PET-OMat-S (machine-learned potential) run on Ni3Co4Ag (space group Cm, #8) finished: lowest zone-center optical phonon frequency (negative if imaginary) = 90.69 cm⁻¹
r2SCAN run on AgCuSnTe3 (space group P21/m) finished: heat of formation = -0.08 eV/atom
OFR2 run on VAu2 (space group P6/mmm, #191) (remark: not the ground state; doubtful) finished: V/N = 15.9 Å³/atom [experimental value: VAu2 (Cmcm): volume 15.93 Å³/atom (diffraction)]
SevenNet-0+D3(BJ) (machine-learned potential) run on C4H11NO2S (space group Pmn2_1, #31) finished: heat of formation = -0.43 eV/atom
PBE0@PBE run on ordered W0.5Mo0.5O3, isolated sheet, ε_biax = +1% in plane finished: theoretical band-gap energy = 3.78 eV
LDA run on Sr2MgH6 (space group P-3m1, #164) finished: second-order elastic constant C33 = 105.6 GPa, second-order elastic constant C44 = 45.46 GPa, polycrystalline Poisson's ratio ν (Hill average) = 0.169, isotropic aggregate VP = 5.710 km/s, vt (polycrystal) = 3.603 km/s, θD from the mean sound velocity = 524.7 K
GLLB-SC run on Cd5ZnSSe5 (space group P3m1), -1% biaxial strain in the (0001) plane finished: hole conductivity effective mass (directional harmonic mean) = 0.304 m₀
r2SCAN+SOC run on Sc5Ag4Tl (space group P4/mmm, #123) finished: heat of formation = -0.32 eV/atom
HSE06 run on Ni4BGe (space group P4/mmm, #123) finished: V/N = 11.1 Å³/atom
PBEsol run on Hf3NiO (space group Cmcm, #63) finished: theoretical band-gap energy = 0.00 eV
PBEsol run on Ni2Pt (space group P-3m1, #164) finished: isotropic aggregate VP = 5.216 km/s, vt (polycrystal) = 2.746 km/s, θD from the mean sound velocity = 396.2 K
PBEsol run on Cu5Zn4Ga (space group P4/mmm, #123) finished: lowest zone-center optical phonon frequency (negative if imaginary) = 65.32 cm⁻¹
WC run on A15 trichromium silicide, under biaxial strain of +3% in the (001) plane, other dimensions fixed finished: DOS within ~0.2 eV of EF = 0.736 states/eV per atom
HSE06 run on K3Ag3SbAs (space group R3m), at 6 GPa finished: relative volume variation = -16.43 %
PET-OMAD-S (machine-learned potential) run on HfRh5 (space group Cmmm, #65) finished: modulus of rigidity (Hill average) = 128.6 GPa, E_Hill = 327.0 GPa, polycrystalline Poisson's ratio ν (Hill average) = 0.272, isotropic aggregate VP = 5.538 km/s, vt (polycrystal) = 3.101 km/s, θD from the mean sound velocity = 422.9 K
EV93 run on Mg3Lu4Al (space group P4/mmm, #123), -1.2% (001) biaxial strain finished: DOS within ~0.2 eV of EF = 0.761 states/eV per atom